Computed values

MS2 gives ZnAl4As4S [#160] a computed Eg^dir of 1.877 eV.
rev-vdW-DF2 predicts that KLaZrTiO6 [#216] has a computed Eg^dir of 2.324 eV.
rVV10 gives C18H10Cl2O2S2 [#2] (+1.5% [100] uniaxial strain) a computed Eg^dir of 1.269 eV. Measurements on unstrained C18H10Cl2O2S2 (P-1) find an optical gap of 2.08 eV (295 K, optical spectroscopy).
GLLB-SC predicts that lime (CaO) has a computed Eg^dir of 7.618 eV. When it is measured, the smallest direct gap is 6.88 eV (NaCl structure, 2 K, at X).
MS0 predicts that TiOF2 [P4/mmm] has a computed Eg^dir of 2.647 eV.
r2SCANh gives SNF [P-421c] a computed Eg^dir of 4.749 eV and a median energy of optical transitions of 9.962 eV.
HSE12s gives C17H10N5O8Te4 [#2] a computed Eg^dir of 0.990 eV and a hole effective mass (harmonic mean over directions) of 0.916 m0.
evGW@r2SCAN predicts that niningerite (MgS) has a computed Eg^dir of 6.061 eV.
HSE06+D3(BJ) gives C26H26S2 [#2] (remark: doubtful: the cell isn't fully relaxed) a computed Eg^dir of 3.188 eV and a hole effective mass (harmonic mean over directions) of 2.105 m0.
MS2 predicts that Na3LiB4C4 [#187] has a computed Eg^dir of 1.320 eV.
DD-PBE0 predicts that Lu3O4Br [#123] has a computed Eg^dir of 3.356 eV.
HSE06+D3 gives Hf2PtSe3Te3 [#8] (uniaxially strained by +1.6% along [100], zero transverse strain) a computed Eg^dir of 0.923 eV, a total energy per atom referenced to zero strain of 0.435 meV/atom and a uniaxial normal stress (compression negative) of 0.360 GPa.
r²SCAN predicts that CaSnAs2O8 [#12] has a computed Eg^dir of 3.175 eV.
LAK gives paratellurite (TeO2) (+1% biaxial strain parallel to (001)) a computed Eg^dir of 3.568 eV. Measurements on unstrained TeO2 (alpha-TeO2 (paratellurite), P41212) find a smallest direct gap of 3.79 eV (powder, diffuse reflectance spectroscopy).
SG4 gives CdGa4As4Se [#160] (+3% [11-20] uniaxial strain) (remark: doubtful: the gap is so narrow that the bands may be crossed or inverted) a computed Eg^dir of 0.099 eV.
r²SCAN predicts that Cu4ZnCdSi2S4Se4 [#1] has a computed Eg^dir of 1.128 eV.